- NiO (space group Cmce), on the lattice of SnO: DFT (LDA) computed energy band gap 0.00 eV [observed: unstrained NiO (rock salt, Fm-3m): band gap 3.7 eV]
- Hf3ZrS8 (space group C2/m): PBE+D3(BJ) computed energy band gap 0.77 eV
- gallium aluminum arsenide (GaAl4As5) (space group R3m, #160), keeping the GaAl4P5 lattice: DFT (LDA) computed energy band gap 1.18 eV
- C1 Se1 Si2 Te5 (space group P3m1, #156), at p = 2 GPa: DFT-HSE06 computed energy band gap 0.00 eV
- indium aluminum nitride (InAlN2) (space group Pmc2_1, #26): DFT (LDA) computed energy band gap 1.40 eV [observed: Al0.5In0.5N (alloy, wurtzite, P63mc): optical gap 2.56 eV (film, sputtered on sapphire, degenerate n-type 10^20-10^21 cm-3, Burstein-Moss shifted)]
- barium zirconium lead oxide (Ba2ZrPbO6) (space group P4/mmm, #123), keeping the Ba2TiPbO6 lattice: HSEsol computed energy band gap 1.83 eV
- AlB2-type TiB2 (space group P6/mmm, #191), shear strain of +1.12% between the [0001] and [1-100] directions: AM05 computed energy band gap 0.00 eV [observed: unstrained TiB2 (P6/mmm): band gap 0 eV (a metal, no gap)]
- Al2 As2 Ga1 P1 (space group P3m1, #156), -0.5% [0001] uniaxial strain: GW (G0W0@LDA) computed energy band gap 1.55 eV
- melilite-type Sr2MgSi2O7 (space group P-42_1m, #113), keeping the Sr2MgGe2O7 lattice: HSE03 computed energy band gap 5.66 eV [observed: unstrained Sr2MgSi2O7 (P-421m): optical gap 7.29 eV (powder, 10 K, host exciton peak in synchrotron VUV excitation spectrum)]
- C7 Pb1 Si4 (space group P-6, #174), -0.75% [1-100] uniaxial strain: PBE+D3(BJ) computed energy band gap 0.21 eV
- O4 Si1 Te1 (space group Cmmm, #65), at p = 5 GPa: DFT-PBE computed energy band gap 0.20 eV
- D1a MoNi4: DFT (LDA) computed energy band gap 0.00 eV [observed: band gap 0 eV (metallic, no gap)]
- rubidium lanthanum sulfide (RbLaS2) (space group R-3m, #166), +2% (0001) biaxial strain: DFT-PBEsol computed energy band gap 2.64 eV [observed: RbLaS2 (R-3m): optical gap 3.84 eV (at room temperature, from photoluminescence excitation spectra, on an Eu-doped single crystal)]
- cadmium zinc telluride (CdZnTe2) (space group P3m1, #156), -1% [11-20] uniaxial strain: HSE06@PBE computed energy band gap 1.32 eV
- yttrium scandium nitride (Y3Sc4N7) (space group R-3m, #166), R-3m ordering, 29% unlike pairs: DFT (LDA) computed energy band gap 0.00 eV
- PtPdGe2 (space group Pmn21), -1% uniaxial strain along [100]: DFT-PBE computed energy band gap 0.00 eV
- Ag5FBr4 (space group I4/mmm): GFN1-xTB (tight binding) computed energy band gap 1.28 eV
- Ga2 Se1 Te1, sheet: GLLB-SC computed energy band gap 2.17 eV
- CdI2-type FeI2, -4.5% (0001) biaxial strain: DFT-r2SCAN computed energy band gap 0.00 eV
- sodium tantalum oxide (NaTaO3) (space group R-3, #148): DFT (LDA) computed energy band gap 4.67 eV [observed: NaTaO3 (perovskite): band gap 4.0 eV (approximate value)]
- lanthanum titanium oxide (La3TiO6) (space group P-62m, #189): HSEsol computed energy band gap 0.00 eV
- ferroelectric LiTaO3 (space group R3c): HSEsol computed energy band gap 5.30 eV [observed: band gap 4.8 eV (powder, UV-vis diffuse reflectance)]
- nickel arsenide (NiAs2) (space group Fm-3m, #225), +0.5% [110] uniaxial strain: DFT-PBEsol computed energy band gap 0.00 eV [observed: unstrained NiAs2 (β, rammelsbergite, marcasite type, Pnnm): band gap 0.05 eV (ceramic, thermal gap, approximate, from data at 400-500 K, resistivity vs temperature)]
- lead carbide (PbC3) (space group P-4m2, #115), keeping the SnC3 lattice: TPSS computed energy band gap 0.00 eV